At the DFT (PBE) level, ilmenite-type LiO3Ta shows a mean atomic volume of 11.6 Å3/atom. In the lab, LiO3Ta (R3c) shows a volume of 10.56 Å³/atom (diffraction).